DFT results

AgCu4Al3 (Pmma, #51) by OFR2 -> density of states within about 0.4 eV of the Fermi level 0.238 states/eV per atom
MgAg2Cu (I-4m2) by r2SCAN+SOC -> density of states within about 0.4 eV of the Fermi level 0.278 states/eV per atom
hcp Ca (P63/mmc), (0001) surface, 12.8 Å film by DFT-PBEsol -> work function 3.10 eV; vs observed: Ca (Fm-3m): work function 2.87 eV
Hf2Au2In (P4_2/mnm, #136) by hybrid DFT (HSE06) -> density of states within about 0.4 eV of the Fermi level 0.420 states/eV per atom
MoAlN2 (P3m1, #156), (11-20) face, 4.5 Å film by DFT (r2SCAN) -> mean distance to the nearest neighbour 1.863 Å, distance between the film's outermost nuclei 3.206 Å, shortest distance between two atoms 1.815 Å
TbNiSb2 (P4/nmm, #129), (100) face, 8.6 Å film by hybrid DFT (HSE06) -> density of states within about 0.2 eV of the Fermi level 0.346 states/eV per atom, spin polarisation near the Fermi level 27.55 %, largest spin moment on one atom 6.056 μB
FeAsO4 (C2, #5), Mn(Fe), 1 in 4 by DFT (r2SCAN) -> substitution energy -0.61 eV
HfMn4In (F-43m, #216) by DFT-PBEsol -> density of states within about 0.4 eV of the Fermi level 1.268 states/eV per atom, spin polarisation near the Fermi level 25.76 %, largest spin moment on one atom 0.497 μB
TaPt2 (Immm, #71), (010) face, 9.8 Å film by BLYP -> density of states within about 0.2 eV of the Fermi level 0.801 states/eV per atom
La4Ni3O8 (Fmmm) by DFT (r2SCAN) -> lattice constant a 5.559 Å, lattice constant b 5.562 Å, lattice constant c 26.30 Å
KNaPdSe2 (Cmc2_1, #36) by HISS -> calculated band gap 2.23 eV
CaRu2As2 (I4/mmm, #139), Ge(As), 1 in 10 by DFT (r2SCAN) -> substitution energy 0.18 eV
Na2Tl3Br5, (100) thin film, about 13 Å thick (on the ordered crystal's own axes), with Ag for the outermost Tl by hybrid DFT (HSE06) -> calculated smallest direct gap 3.684 eV
Au3In4Sn2 (I-4m2), (100) surface, 7.0 Å film by DFT (r2SCAN) (remark: doubtful: the cell's symmetry or starting geometry may have kept it from a lower structure) -> distance between the film's outermost nuclei 5.029 Å
La2RuZn4 (P4/nmm, #129), (100) face, 7.1 Å film by optPBE-vdW (remark: doubtful: it includes the strain energy of another functional's geometry) -> surface energy 0.96 J/m²
Ni2Si (P4/nmm), (100) surface, 15.3 Å film by MACE-MPA-0 (machine-learned potential) -> surface energy 1.84 J/m²